Calculated properties

AgAlCu (100) [No. 44], t_film = 6.0 Å
functional: DFT (LDA)
N(E) within ~0.2 eV of E_F: 0.306 states/eV per atom

HfZrSe4 [P-3m1], neutral Hf vacancy, 24-atom cell
functional: PBE+D3(BJ)
average outward displacement of the defect's nearest neighbors: -0.042 Å
maximum atomic displacement in the host lattice: 0.064 Å

Ag2BaSe4Sn (001) [No. 23], t_film = 8.6 Å
functional: HSE06@PBE
theoretical minimum direct band gap: 1.834 eV

Ag [Fm-3m], (111) surface, 11.7 Å film
functional: SCC-DFTB (tight binding)
surface energy: 1.06 J/m²
observed: Ag (Fm-3m): mean surface energy 1.14 J/m² (crystal-vapor)

CGe7 (11-20) [No. 156], t_film = 5.7 Å
functional: DFT (r2SCAN)
N(E) within ~0.2 eV of E_F: 0.187 states/eV per atom

Ag4Au3In5 [No. 8]
functional: SCAN
remark: doubtful: it includes the strain energy of another functional's geometry
formation enthalpy: -0.11 eV/atom

ordered Li9Si2.5Ge1.5 [No. 156]
functional: DFT (PBE)
volume: 15.4 A^3/atom

Br3Zr [No. 193]
functional: PBE+D3(BJ)
lattice parameter a: 6.707 Å
c-axis length: 6.169 Å
observed: a = 6.728, c = 6.299 Å